When Cu8Cd4Sn3TaTe8Se8 in Imm2 is calculated with r2SCAN+rVV10, the formation energy from the elements is -0.30 eV atom⁻¹.
We ran r2SCAN+U on Gd2V2O7 in P-1 and found that its formation energy from the elements is -3.12 eV atom⁻¹.
We ran HSEsol on Cu2HgGeTe2Se2 in C2 and found that its calculated Eg^dir is 0.45 eV, its D_calc is 6.74 g/cm3 and its decomposition energy ΔEd (compound minus competing phases) is 14 meV atom⁻¹.
We ran DFT (PBEsol) on Ca2Cu2Zn15 in R-3m and found that its B0 is 85 GPa.
When Ba3Tm2O6 in I4/mmm is calculated with DFT (r2SCAN), the formation energy from the elements is -3.32 eV atom⁻¹.
Measurements on K2SnO3 (Pnma) find a volume of 17.66 Å³/atom (diffraction). When K2SnO3 in Pnma is calculated with hybrid DFT (HSE06), the V/N is 17.6 Å^3/atom.
When Ca2NiO3Br in P4/nmm is calculated with r2SCAN+U+rVV10 (remark: the magnetic order is undecided), the site magnetic moment (max.) is 1.08 μB, the magnetization is 0.11 T, the absolute value of the spin polarization at EF is 100 % and the energy gain of the FM state over the most stable alternative spin configuration is 0.0 meV per magnetic atom.
We ran hybrid DFT (HSE06) on PSe in Pbcn and found that its calculated Eg^dir is 1.70 eV.
We ran TASK on Hg3SeS2 in C2 and found that its calculated bandgap energy is 2.13 eV.
When the (001) face of Bi31NiO32Se16 in P4mm (different surface termination) is calculated with DFT (r2SCAN) (remark: may be polar), the surface energy per unit area is 0.96 J/m^2.
We ran DFT (r2SCAN) on the (001) face of PrCoSbH in P4/nmm and found that its surface energy per unit area is 1.11 J/m^2.
We ran r2SCAN+U+rVV10 on Tl2Mn3F8 in C2/m and found that its formation energy from the elements is -2.58 eV atom⁻¹.
When the (104) surface of Pr2Ni3P4 in P-4m2 (no spin) is calculated with DFT (r2SCAN), the surface energy per unit area is 1.14 J/m^2.
When the (103) face of Lu3NiRh2 in P4/mmm is calculated with the study of adsorption in HSE06+D4 (starting from r2SCAN's structures), the ΔE_ads of O (HSE06-D4) is -2.17 eV, the ΔE_ads of N (HSE06-D4) is -1.93 eV and the HSE06+D4 adsorption energy difference (N minus O) is 0.24 eV.
When Ti7V16SiO56 in R-3 is calculated with DFT (r2SCAN), the magnetic moment per atom is 0.00 Bohr magnetons per atom.
When the (110) face of LiGe2N3 in Cmc21 is calculated with r2SCAN+rVV10 (remark: about 0.4 eV more on a face of like energy), the CBM depth below vacuum (semi-local functional) is 2.53 eV and the ionisation potential from a semi-local functional is 6.01 eV.